Compound  Symmetry  Method  V/N [A^3/atom]  expt.
MgZrH4  P4/mmm  r²SCAN  8.8  -
Al9BAsN9  P3m1  r2SCAN+rVV10  10.7  -
LiPdH2  P63/mmc  r²SCAN  9.1  -
SbTe  Fm-3m  r²SCAN  31.3  -
InS (indium monosulfide)  Pnnm  HSE06  25.5  volume 23.29 Å³/atom (diffraction)
LuHBr  R-3m  r2SCAN+rVV10  18.5  -
ScHf3Ti2C  R3m  r²SCAN  18.6  -
NaSn2Sb2  R-3m  r2SCAN+rVV10  30.2  -